Computed values

Crystal & Symmetry & Theory & Remark & Highest phonon wavenumber at q = 0 (without LO–TO splitting) [1/cm] & experiment \\
\hline
LaCoO$_3$ & Imma & PBEsol & without LO-TO splitting & 628 & LaCoO3 (R-3c): highest zone-centre phonon = 677 cm⁻¹ (Raman) \\
B$_3$AlP$_2$As$_2$ & R3m & PET-MAD-S 1.6 (machine-learned potential) & without LO-TO splitting & 738 & - \\
AuReO4 & I-4 & MACE-MPA-0 (machine-learned potential) & doubtful: it relaxed to a cell whose proportions differ from the given one's by over 8%; without LO-TO splitting & 941 & - \\
Hf$_3$S$_2$ & I4/mmm & r²SCAN+D3(BJ) & without LO-TO splitting & 311 & - \\